First-principles data

With DFT-PBE, we obtain for WC-type MoP a V/N of 14.6 A^3/atom. As measured, MoP (P-6m2) has a volume of 14.35 Å³/atom (diffraction).